crystal, symmetry, experiment, method, average volume per atom [Å³ per atom]
grossular (Ca3Al2Si3O12), -, "volume 10.38 Å³/atom (156 K, diffraction)", r²SCAN, 10.4
ZnAl2S4, I-4, ZnAl2S4 (Fd-3m): volume 17.88 Å³/atom (diffraction), r²SCAN, 20.9
Li2BaGeSe4, I-42m, -, r2SCAN+rVV10, 25.4
TaMo2, I4/mmm, -, r²SCAN, 16.3
Sc2B2Se, P-6m2, -, r²SCAN, 13.7
BeTiCl4, Cmcm, -, r2SCAN+U+rVV10, 21.1
CdTaS2, P6_3/mmc, -, rev-vdW-DF2, 20.6
Li6Y2Mg11, R-3m, -, r²SCAN, 22.6